DFT results

With BLYP, we obtain for MnS (space group Fm-3m) (remark: not the ground state) a magnetic moment of 2.40 μB/atom. Calculations on Fe3Ni2 (space group I4/mmm) with LDA (VWN) yield a magnetic moment of 1.80 μB/atom. When Fe0.6Ni0.4 (alloy, Fm-3m) is measured, the saturation moment per atom is 1.78 μB (magnetisation). Calculations on orthorhombic HfO$_{4}$V (space group Cmmm) ((001) in-plane biaxial strain of +1.5%) with PBEsol yield a magnetic moment of 0.17 μB/atom. With LDA, we obtain for cubic CuIn$_{2}$O$_{4}$ (space group Fd-3m) a magnetic moment of 0.14 μB/atom. With PBE+U, we obtain for trigonal CrO$_{6}$ScW (space group P321) a magnetic moment of 0.33 μB/atom. Calculations on a freestanding sheet of AsClV with HSEsol yield a magnetic moment of 0.43 μB/atom. Calculations on a freestanding sheet of Cl$_{2}$Cu (in-plane strain: +1%, biaxial) with PBEsol yield a magnetic moment of 0.00 μB/atom. Calculations on trigonal CNTiW (space group P3m1) (-3% uniaxial strain parallel to [0001]) with rSCAN yield a magnetic moment of 0.24 μB/atom.